* KBaPdTaO6 (P63mc): r2SCAN+rVV10 modulus of rigidity 86 GPa, Young's modulus 217 GPa
* ZnBeSi2N4 (Pc): r2SCAN modulus of rigidity 147 GPa, Young's modulus 362 GPa
* Rh5IrSe8 (P2/m): r2SCAN modulus of rigidity 61 GPa, Young's modulus 160 GPa
* Ca2MnAsN (P4/mmm): r2SCAN modulus of rigidity 59 GPa, Young's modulus 142 GPa
* CuMgHgAlTe4 (I-4): r2SCAN modulus of rigidity 19 GPa, Young's modulus 50 GPa
* Os2AsP3 (Pm, No. 6): r2SCAN+rVV10 modulus of rigidity 162 GPa, Young's modulus 389 GPa
* Rb2CaO2 (Pbcn): r2SCAN modulus of rigidity 14 GPa, Young's modulus 38 GPa
* K(HNO3)2(NO3) (P1): r2SCAN+rVV10 modulus of rigidity 6 GPa, Young's modulus 15 GPa
* BP (P42/mnm, No. 136): r2SCAN+rVV10 modulus of rigidity 132 GPa, Young's modulus 309 GPa [experiment: BP (F-43m): shear modulus = 136 GPa, Young's modulus = 324 GPa]
* Zr36TiAl17C18 (P-6m2, No. 187): r2SCAN modulus of rigidity 93 GPa, Young's modulus 224 GPa
* HfMo2N4 (Pnnm, No. 58): r2SCAN modulus of rigidity 179 GPa, Young's modulus 438 GPa
* Cs2Zr9C6Bi2Te2 (R-3, No. 148): PBEsol modulus of rigidity 28 GPa, Young's modulus 69 GPa
* GeTa2Te4 (P21/c): r2SCAN+rVV10 modulus of rigidity 26 GPa, Young's modulus 63 GPa
* FeCo3Ga4 (P4/mmm): r2SCAN modulus of rigidity 85 GPa, Young's modulus 216 GPa
* spinel Y2MgSe4: r2SCAN modulus of rigidity 21 GPa, Young's modulus 57 GPa
* CsNaO (R-3m, No. 166): r2SCAN+rVV10 modulus of rigidity 10 GPa, Young's modulus 26 GPa
* TiTaP2 (R-3m, No. 166): r2SCAN modulus of rigidity 68 GPa, Young's modulus 176 GPa
* HfGe7Se16 (P-4, No. 81): r2SCAN+rVV10 modulus of rigidity 12 GPa, Young's modulus 30 GPa
* gamma-brass (Cu5Zn8): r2SCAN modulus of rigidity 71 GPa, Young's modulus 179 GPa [experiment: Cu5Zn8 (I-43m): Young's modulus = 186.8 GPa (polycrystal, film, nanoindentation)]
* K3NaRu2O8 (C2/c, No. 15): r2SCAN modulus of rigidity 17 GPa, Young's modulus 44 GPa
* Na3Ti8N12 (P-3m1): r2SCAN modulus of rigidity 87 GPa, Young's modulus 217 GPa
* HfB12 (Fm-3m, No. 225): r2SCAN modulus of rigidity 215 GPa, Young's modulus 497 GPa
* Y3ScS6 (P21/m): r2SCAN+rVV10 modulus of rigidity 49 GPa, Young's modulus 126 GPa
* OsIrSiP3 (Pm, No. 6): r2SCAN modulus of rigidity 153 GPa, Young's modulus 369 GPa